First-principles data

1. Fe₃Co₃PtNi₅ (No. 6), -1.2% [001] uniaxial strain: EAM (force field) volume 11.3 Å³/atom
2. Rb₂CuBiCl₆ (No. 123): PET-MAD-S 1.6 (machine-learned potential) volume 29.3 Å³/atom
3. Ru (No. 229): DFT (PBEsol) volume 13.6 Å³/atom; vs expt.: Ru (P63/mmc): volume = 13.55 Å³/atom (diffraction)
4. ordered Sn₀.₁₂₅Ge₀.₂₅Si₀.₆₂₅ (No. 156): DFT (r2SCAN) volume 22.3 Å³/atom
5. stannite Cu2CdGeSe4 (I-42m), -0.75% biaxial strain in the (110) plane: PET-OMAD-S (machine-learned potential) volume 22.4 Å³/atom
6. Ti₂GaSeS₂ (No. 5): PET-OMat-S (machine-learned potential) volume 17.1 Å³/atom
7. Na₂HCl (No. 166), (101̄0)-plane biaxial strain: -1%: PET-OMat-S+D3(BJ) (machine-learned potential) volume 17.6 Å³/atom
8. HfVO₄ (No. 4), moments aligned ferromagnetically: DFT (PBE) volume 10.5 Å³/atom
9. Ruddlesden–Popper Li₂La₂Ti₃O₁₀, (110)-plane biaxial strain: +0.75%: PET-OMat-S+D3(BJ) (machine-learned potential) volume 11.5 Å³/atom
10. ordered BiSbSe₀.₅Te₂.₅ (No. 8), +4.5% [010] uniaxial strain: PBE+D3(BJ) volume 32.1 Å³/atom
11. HfTi2Si3 (Cmmm), at 8 GPa: DFT (r2SCAN) volume 14.6 Å³/atom
12. A15 V₃Si (No. 223), 12 GPa: DFT (LDA) volume 11.7 Å³/atom; vs expt.: V3Si (Pm-3n) at ambient pressure: volume = 13.15 Å³/atom (diffraction)